Simulation summary

* In3PAs2 (space group No. 8): GFN1-xTB (tight binding) average volume per atom 27.5 A^3/atom
* carbon dioxide (space group No. 136), P = 1 GPa: PET-MAD-S 1.6+D3(BJ) (machine-learned potential) average volume per atom 13.0 A^3/atom; vs measured: CO2 (Pa-3) at ambient pressure: volume 14.82 Å³/atom (150 K, diffraction)
* W7Ta (space group No. 123), -1% (100) biaxial strain: DFT-PBEsol average volume per atom 15.7 A^3/atom
* In6P4AsSb (space group No. 156), -3% (0001) biaxial strain: DFT-PBEsol average volume per atom 26.2 A^3/atom